First-principles data

Task: estimate the r2SCAN+D4 result for monoclinic NbO6Sr2Yb (space group P2_1/c, no. 14).
Answer: E_f -3.34 eV per atom

Task: estimate the PBE0 result for rock-salt EuS.
Answer: transverse optical phonon frequency at the Γ point 169 1/cm
Experimentally, it has a zone-centre TO phonon of 178 cm⁻¹ (300 K).

Task: estimate the r2SCAN+rVV10 result for Rb3Nb2AsSe11 (space group Cc).
Answer: unit-cell edge length a 15.099 Å, unit-cell edge length b 13.216 Å, lattice parameter c 10.045 Å and angle β between lattice vectors a and c 99.97 °

Task: estimate the r²SCAN result for cubic ClH4N (space group P-43m, no. 215).
Answer: calculated E_gap 5.74 eV

Q: What does AM05 give for LiGdF4 (space group I41/a)?
A: The mean atomic volume is 12.5 Å³/atom.

Task: estimate the vdW-DF2 result for B2 NiAl (space group Pm-3m).
Answer: mean atomic volume 12.7 Å³/atom
Experiment gives it a volume of 11.96 Å³/atom (diffraction).

Q: What does QSGW give for Cs2HgSe2 (space group Pbam) (on the r2SCAN+rVV10 structure)?
A: The calculated minimum direct energy gap is 4.44 eV.
In experiments on it, the band gap is 2.9 eV (powder, diffuse reflectance).

Q: What does r2SCAN+D4 give for tetragonal AsFe2 (space group P4/nmm, no. 129)?
A: The unit-cell edge length a is 3.811 Å and the lattice parameter c is 5.704 Å.
In experiments on it, a = 3.63, c = 5.97 Å (Cu2Sb type).